Crystal, Symmetry, Case, Functional, Remark, Result, lab value
ordered Sr2Zn0.5Cd0.5Sn2OS6, "P-4, #81", -, GGA-PBEsol, -, m_e* 0.23 m0, -
ZrCo2Al, "Pm-3m, #221", -, GGA-PBEsol, -, average volume per atom 13.5 Å^3/atom, -
Mo3B4, Immm, on the lattice of Cr3B4, HSE06, -, density of electronic states g(E) within roughly 0.2 eV on either side of the Fermi level 0.257 states/eV per atom, -
Cu2FeAl, "Fm-3m, #225", -, EAM (force field), not the ground state; without LO-TO splitting, highest-frequency Γ mode without LO–TO splitting 297 cm-1, -
Mn6BGe2, "P-62m, #189", +1% uniaxial deformation along [11-20], SevenNet-l3i5 (machine-learned potential), -, average volume per atom 11.4 Å^3/atom, -
CO2-III, "Cmce, #64", +0.75% equibiaxial strain in (010), rVV10, -, ΔE vs. the undeformed cell 0.083 meV/atom; mean in-plane stress σ_∥ (positive = tensile) 0.117 GPa, -
Sr3Cu2Zn2As4, "P-3m1, #164", -, GGA-PBEsol, -, density of electronic states g(E) within roughly 0.4 eV on either side of the Fermi level 0.103 states/eV per atom, -
BaSrPCl, "R3m, #160", -, r²SCANh, -, theoretical minimum direct band gap 2.168 eV, -
Fe14CoNi, "I4/mmm, #139", -, WC, -, theoretical bandgap energy 0.00 eV, -
ordered BaSn0.25Ge0.75O3, "P1, #1", +2% equibiaxial strain in (001), HSE06, -, lattice parameter along the a axis 4.597 angstrom; lattice constant b 5.996 angstrom; unit-cell edge length c 12.99 angstrom; density 5.001 g/cc; mean NN distance 1.951 angstrom; minimum first-shell distance around Ge 1.719 angstrom, -
Be3Zn4S5Se2, "R3m, #160", -, GGA-PBEsol, -, formation enthalpy -0.83 eV/atom, -
tetragonal TlS, I4/mcm, -, r²SCAN, -, average volume per atom 26.7 Å^3/atom, volume 25.76 Å³/atom (diffraction)
VSi4C5, "R3m, #160", -, MACE-MPA-0 (machine-learned potential), -, average volume per atom 10.8 Å^3/atom, -
Ta4WTe10, "R3m, #160", -, rVV10, -, density of electronic states g(E) within roughly 0.4 eV on either side of the Fermi level 0.616 states/eV per atom, -
KAsSeTe, "R3m, #160", -, HSE06, -, density 4.601 g/cc; mean NN distance 2.910 angstrom; lattice parameter along the a axis 4.106 angstrom; unit-cell edge length c 23.77 angstrom; mean bond length between the As site and its 6 nearest neighbours 2.811 angstrom, -
Cs2SnO2, "P-1, #2", constrained to the Cs2PbO2 lattice, r²SCAN, -, m_e* 0.81 m0, -
W2ZrS5Te, "P3m1, #156", -, LDA, -, density of electronic states g(E) within roughly 0.2 eV on either side of the Fermi level 0.227 states/eV per atom, -
SiC2N4, Pn-3m, +1% biaxial strain in the (001) plane, vdW-DF2, doubtful, hole conductivity effective mass (directional harmonic mean) 0.921 m0, -
MgSc5Ni3Ag3, "Imm2, #44", -, HSE12s, -, density of electronic states g(E) within roughly 0.4 eV on either side of the Fermi level 0.537 states/eV per atom, -
VAg2, "Immm, #71", -, HSE06, not the ground state; doubtful, theoretical bandgap energy 0.00 eV, -
Mo2C, Pnma, -, GGA-PBEsol, -, theoretical bandgap energy 0.00 eV, "Mo2C (hexagonal, L'3 type, P63/mmc): band gap 0 eV (a metal, no gap)"
SeO2Cl2, "Fdd2, #43", -, BLYP+D3(BJ), doubtful: it relaxed to a cell whose proportions differ from the given one's by over 8%, average volume per atom 21.6 Å^3/atom, -
CrPt4, "I4/m, #87", -, LDA, not the ground state; doubtful: it includes the strain energy of another functional's geometry, formation enthalpy -0.06 eV/atom, -
Ba2CoB2O6, "R-3m, #166", +3.6% equibiaxial strain in (0001), SevenNet-0 (machine-learned potential), -, ΔE vs. the undeformed cell 26.05 meV/atom; mean in-plane stress σ_∥ (positive = tensile) 8.596 GPa, -
BiFe2F9, "P321, #150", -, GGA-PBEsol, not the ground state, theoretical bandgap energy 0.47 eV, -
L12 Ni3Sn, "Pm-3m, #221", +0.5% equibiaxial strain in (001), r²SCAN, -, mean carrier speed at the Fermi energy 1.515 10⁵ m/s; ΔE vs. the undeformed cell 0.433 meV/atom; mean in-plane stress σ_∥ (positive = tensile) 1.244 GPa, -
B-type Sc2O3, C2/m, at 1.5 GPa, HSE06, -, lattice parameter along the a axis 13.19 angstrom; lattice constant b 3.182 angstrom; unit-cell edge length c 7.965 angstrom; density 4.183 g/cc; mean NN distance 2.064 angstrom; minimum first-shell distance around Sc 2.028 angstrom, "Sc2O3 (monoclinic, C2/m) at ambient pressure: density 4.163 g/cm³"
orthorhombic perovskite SrRuO3, -, [100]–[010] shear strain: +1.5%, TM, -, density of electronic states g(E) within roughly 0.4 eV on either side of the Fermi level 0.859 states/eV per atom, -
La2Y4Li5Cu, "I4/mmm, #139", -, GGA-PBEsol, -, average volume per atom 24.6 Å^3/atom, -
Ba3Bi2O7, "I4/mmm, #139", +2% equibiaxial strain in (001), GGA-PBEsol, -, average volume per atom 17.9 Å^3/atom, -
half-Heusler HfPtPb, -, -, AM05, -, m_e* 0.71 m0, -
BaCr4InO7, F-43m, -, GGA-PBEsol, -, net spin moment 1.00 μB per atom, -